First-principles data

Q: What does PET-OMat-S (machine-learned potential) give for S incorporated on the Cl sublattice in cubic antiperovskite Na3OCl (site fraction 1/8)?
A: The substitutional energy is 1.89 eV.

Q: What does DFT (PBE) give for Ti2MoSi6 (001) (C222, #21) (6.5 Å thin film)?
A: The surface energy σ is 1.93 J m⁻².

Task: estimate the Tersoff (force field) result for cubic GaAs (110) (6.0 Å thin film).
Answer: surface energy σ 0.92 J m⁻²
Experiment gives it a surface energy of 0.73 J/m² (single crystal, (110) face, indentation bend fracture).

Q: What does DFT (r2SCAN) give for LaNi2As2 (101) (I4/mmm, #139) (3.8 Å thin film)?
A: The average nearest-neighbour interatomic distance is 2.397 Å, the film thickness (nucleus to nucleus) is 2.805 Å and the shortest interatomic distance d_min is 2.293 Å.

Q: What does PW91 give for the (110) surface of zinc-blende CdS (F-43m) (8.2 Å film)?
A: The ionization potential (IP) is 6.04 eV.
As measured, CdS (phase not stated) has an ionisation energy of 6.7 eV (single crystal, (110) face, 1x1 surface).

Task: estimate the DFT (PBEsol) result for FeAlF5 (Immm, #71).
Answer: largest on-site spin moment 3.309 Bohr magnetons

Task: estimate the AM05 result for HfTiN (100) (Pmn2_1, #31) (7.8 Å thin film) (remark: doubtful: it includes the strain energy of another functional's geometry).
Answer: surface energy σ 2.79 J m⁻²

Task: estimate the PET-OMAD-S (machine-learned potential) result for Li2AgCd (F-43m).
Answer: second-order elastic constant C44 29.19 GPa and Poisson's ratio (Voigt–Reuss–Hill average) 0.384

Q: What does DFT (PBEsol) give for Sb incorporated on the Ru sublattice in RuO2 (P4_2/mnm, #136) (site fraction 1/8)?
A: The lattice parameter a is 4.497 Å, the lattice parameter c is 3.119 Å, the avg. dopant–NN distance (6 neighbors) is 2.018 Å and the volumetric strain based on volume per atom is 2.210 %.

Q: What does r2SCAN+D3(BJ) give for neutral Cu in an interstitial position in In7PAs6 (R3, #146) (28 atoms per supercell, pure elements as reference) (remark: doubtful: it includes the strain energy of another functional's geometry)?
A: The ΔEf is 1.90 eV.

Task: estimate the PET-OMat-S (machine-learned potential) result for Y3HoN4 (Pm-3m).
Answer: formation energy from the elements -1.79 eV/atom

Q: What does PET-MAD-S 1.6 (machine-learned potential) give for α-ZrSi (Pnma, #62)?
A: The cell volume per atom is 17.7 A^3/atom.
In experiments on it, the volume is 17.41 Å³/atom (diffraction).

Q: What does DFT (r2SCAN) give for Lu4IrCuZn2 (R-3m, #166)?
A: The formation energy from the elements is -0.56 eV/atom.

Task: estimate the DFT (PBE) result for a freestanding sheet of Mo2WS3Te3 (remark: doubtful).
Answer: ionization potential (IP) 5.80 eV

Q: What does DFT (PBE) give for sphalerite ZnTe (110) (6.6 Å thin film)?
A: The surface energy σ is 0.26 J m⁻².
Measurements on it find a surface energy of 0.56 J/m² ((110) face, fracture energy, fracture experiments).

Q: What does HSE03 give for a freestanding sheet of Mo3Se2S4?
A: The ionization potential (IP) is 5.99 eV.

Task: estimate the DFT-LDA result for CdAs (001) (Pbca, #61) (8.0 Å thin film).
Answer: EA 4.02 eV

Q: What does PBE+D3(BJ) give for a freestanding sheet of Bi5SbSeTe8 (Cm, #8) (number of layers: 2)?
A: The average nearest-neighbour interatomic distance is 3.054 Å, the thickness t measured between outermost atomic centres is 17.62 Å and the mean spacing of neighbouring layers is 10.09 Å.

Q: What does DFT-LDA give for Sr2ZrTiO6 (Fm-3m, #225)?
A: The calculated VBM–CBM gap is 2.41 eV.

Task: estimate the vdW-DF-C09 result for Ta incorporated on the Ti sublattice in D019 Ti3Al ((0001)-oriented, in-plane biaxial strain of -2.25%, 1 of 18 sites doped) (remark: doubtful: it includes the strain energy of another functional's geometry).
Answer: substitutional energy 0.22 eV

Q: What does SCAN give for HfZrTi2O8 (010) (Imm2, #44) (10.1 Å thin film) (remark: doubtful: it includes the strain energy of another functional's geometry)?
A: The surface energy σ is 1.06 J m⁻².

Task: estimate the DFT (PBEsol) result for Li2PtGa (110) (F-43m, #216) (6.3 Å thin film).
Answer: density of states within about 0.2 eV of the Fermi energy 0.427 states/eV per atom

Task: estimate the DFT (PBE) result for Ti3Se4 (0001) (P6_3/m, #176) (5.3 Å thin film).
Answer: surface energy σ 0.72 J m⁻²

Task: estimate the PW91 result for InTe (010) (C2/m, #12) (8.8 Å thin film).
Answer: EA 4.07 eV

Task: estimate the DFT (PBEsol) result for a (110) surface slab of Au (thickness ≈ 13 Å, Pd substituted for the outermost Au).
Answer: average nearest-neighbour interatomic distance 2.743 Å, thickness t measured between outermost atomic centres 11.01 Å and nearest-neighbour distance from a substitution site to the rest of the slab 2.670 Å

Q: What does DFT (PBEsol) give for Ga3AsSbP (Cm)?
A: The mean bond length at the Sb site for 4-fold coordination is 2.609 Å and the mean bond length at the P site for 4-fold coordination is 2.385 Å.

Q: What does DFT (PBE) give for ordered Hf0.5Zr0.5C (10-10) (R-3m, #166) (4.7 Å thin film)?
A: The work function Φ is 3.88 eV.

Task: estimate the DFT (r2SCAN) result for a sheet of CrSiTe3 (R-3) (2 layers).
Answer: EA 4.35 eV

Task: estimate the DFT-LDA result for B1 MgO (110) (4.5 Å thin film).
Answer: EA 3.09 eV
Measurements on MgO (rocksalt, Fm-3m) find an electron affinity of 0.85 eV (300 K).

Task: estimate the DFT-LDA result for hcp Fe (0001) (15.4 Å thin film) (remark: doubtful).
Answer: calculated VBM–CBM gap 0.00 eV
As measured, bulk Fe (Im-3m) has a band gap of 0 eV (a metal, no gap).

Task: estimate the r2SCAN+rVV10 result for AgGaSeTe (010) (Cm, #8) (5.9 Å thin film) (remark: doubtful: the cells may differ in a second way, such as a distortion that only some of them made, so their differences needn't come from the stated change).
Answer: work function Φ 4.75 eV

Task: estimate the DFT (PBEsol) result for a sheet of Hf4S4TeSe3.
Answer: calculated VBM–CBM gap 0.31 eV